Simulation summary

compound & symmetry & system & functional & remark & result & observed \\
\hline
alpha-Ga2O3 & R-3c & Cu substituting for Ga, 1 in 16 & r2SCAN+rVV10 & - & calculated widest gap near the Fermi level 1.852 eV; calculated gap between filled and empty levels 1.505 eV & undoped Ga2O3 (α, corundum, R-3c): band gap = 5.1 eV \\
Al$_{5}$CoNi & P4/mmm, No. 123 & - & r2SCAN meta-GGA & - & volume 14.0 Å³/atom & - \\
CaMgIn & P-62m & (10-10) surface, 20.7 Å film & r2SCAN meta-GGA & - & surface energy 0.90 J/m2 & - \\
CdCaPH & P6$_{3}$mc, No. 186 & (11$\bar{2}$0) facet, thickness t = 10.5 Å & HSE06 hybrid DFT & - & ionization energy 4.68 eV & - \\
Heusler GaCo$_{2}$Ta & - & (110) facet, thickness t = 8.3 Å & HSE06 hybrid DFT & doubtful & net moment 0.50 μB/atom & - \\
Ca2Rh6B & Fm-3m & - & r2SCAN+rVV10 & - & density of states within about 0.2 eV of the Fermi level 0.643 states/eV per atom & - \\
PtRhMnMg & F$\bar{4}$3m, No. 216 & - & PBEsol+SOC & - & net moment 1.05 μB/atom & - \\
Zn$_{2}$SrGe$_{2}$ & P4/nmm, No. 129 & - & r2SCAN+SOC & - & energy of formation -0.42 eV/atom & - \\
BaH2Cu3V2O10 & C2/m & neutral V-on-Cu antisite (2-fold site), 36-atom cell, from the pure elements & r2SCAN+D3(BJ)-ATM & not the ground state & defect formation energy -4.17 eV & - \\
Ir$_{5}$La$_{2}$B$_{4}$ & Fmmm, No. 69 & Ag substitutional on Ir (site 2 of 3), site fraction 1/15 & MACE-MPA-0 (machine-learned potential) & - & substitution energy 1.88 eV & - \\
Li2PtO3 & C2/m & Cd substituting for Li (site 1 of 3), 1 in 12 & r2SCAN meta-GGA & - & substitution energy 3.73 eV & - \\
Sn$_{2}$Pb$_{3}$S$_{3}$Te$_{2}$ & Cm, No. 8 & - & HSE06 hybrid DFT & - & calculated widest gap near the Fermi level 0.907 eV; calculated gap between filled and empty levels 0.907 eV & - \\
In$_{3}$PAs$_{2}$ & Pm, No. 6 & Fe substitutional on In (site 3 of 6), dopant: Fe, 8.33% & DFT (PBEsol) & - & calculated gap between filled and empty levels 0.000 eV & - \\
Sn$_{4}$CuCo & P4/mmm, No. 123 & (101) facet, thickness t = 14.4 Å & HSE06 hybrid DFT & - & density of states within about 0.2 eV of the Fermi level 0.331 states/eV per atom & - \\
Cu$_{2}$NiMn & I$\bar{4}$m2, No. 119 & (100) facet, thickness t = 5.4 Å & DFT (PBEsol) & - & surface energy 2.17 J/m2 & - \\
alpha-TeO$_{2}$ & P4$_{1}$2$_{1}$2, No. 92 & (100) facet, thickness t = 9.7 Å & HSE06 hybrid DFT & - & calculated smallest direct gap 4.063 eV & bulk TeO2 (alpha-TeO2 (paratellurite), P41212): smallest direct gap = 3.79 eV (powder, diffuse reflectance spectroscopy) \\
Sr2SnO4 & P42/ncm & Cu substituting for Sn, 1 in 4 & DFT (PBEsol) & doubtful: the moment doesn't fit the electron count, so bands are partly filled on this k-mesh & calculated widest gap near the Fermi level 1.853 eV; calculated gap between filled and empty levels 0.000 eV & undoped Sr2SnO4 (Cmce): optical gap = 4.6 eV (roughly, at an unstated temperature, by optical absorption) \\
SnTiHf$_{2}$S$_{8}$ & P3m1, No. 156 & neutral antisite Sn on the Hf sublattice (site 2 of 2), 36 atoms/cell & HSE06+D3(BJ) & - & calculated widest gap near the Fermi level 1.162 eV; calculated gap between filled and empty levels 1.162 eV & - \\
In3AsSSe2 & Pmn21 & (100) surface, 6.2 Å film & BEEF-vdW & - & electron affinity 4.67 eV & - \\
HgCu$_{2}$SiSeTe$_{3}$ & Cm, No. 8 & (010) facet, thickness t = 8.5 Å & HSEsol & doubtful: the cells may differ in a second way, such as a distortion that only some of them made, so their differences needn't come from the stated change & calculated smallest direct gap 1.787 eV & - \\
Cd$_{2}$SSe & I$\bar{4}$2d, No. 122 & (110) facet, thickness t = 8.4 Å & HSE06 hybrid DFT & - & mean distance to the nearest neighbour 2.521 Å; distance between the film's outermost nuclei 6.810 Å; shortest distance between two atoms 2.467 Å & - \\
In3Ga3Al2As8 & R3m & neutral As vacancy (site 4 of 8), 64-atom cell & HSE06 hybrid DFT & doubtful & net spin moment of the cell 0.500 μB; largest spin moment on one atom 0.065 μB & - \\
Cr2TeO6 & P42/mnm & (001) surface, 9.1 Å film & r2SCAN+rVV10 & - & electron affinity 5.67 eV & - \\
AuV & P2$_{1}$/m, No. 11 & - & r2SCAN meta-GGA & - & volume 15.5 Å³/atom & - \\
Rh$_{4}$Zr$_{3}$Mg & R$\bar{3}$m, No. 166 & (11$\bar{2}$0) facet, thickness t = 11.4 Å & r2SCAN meta-GGA & - & surface energy 1.52 J/m2 & - \\
Sr2ScO3F & P4/nmm & - & DFT (PBEsol) & without LO-TO splitting & top optical phonon 633 cm-1 & - \\
MnFeCo3Ni3 & C2/m & - & MACE-MPA-0 (machine-learned potential) & - & energy of formation -0.04 eV/atom & - \\
(110)-oriented YMnAu$_4$ surface & P4/mmm & 7.5 Å slab & MACE-MPA-0 (machine-learned potential) & - & surface energy 0.71 J/m2 & - \\
ZnHg3Se4 & Cm & - & HSE06 hybrid DFT & - & volume 27.8 Å³/atom & - \\
AcNa$_{2}$SbTe$_{4}$ & P2/m, No. 10 & - & SCAN0 & - & calculated widest gap near the Fermi level 1.917 eV; calculated gap between filled and empty levels 1.917 eV & - \\
PdIrSi$_{2}$ & P2$_{1}$/m, No. 11 & (110) facet, thickness t = 8.8 Å & optB88-vdW & - & calculated band gap 0.00 eV & - \\
KGeVCl6 & P312 & (11-20) surface, 6.5 Å film & HSE06 hybrid DFT & doubtful: the result may have an error that comes from the set-up or the analysis & largest spin moment on one atom 1.783 μB & - \\